Q: What does r2SCAN+rVV10 give for CuAl2-type Zr2Ni?
A: The average volume per atom is 18.1 Å³/atom.
In experiments on it, the volume is 18.47 Å³/atom (diffraction).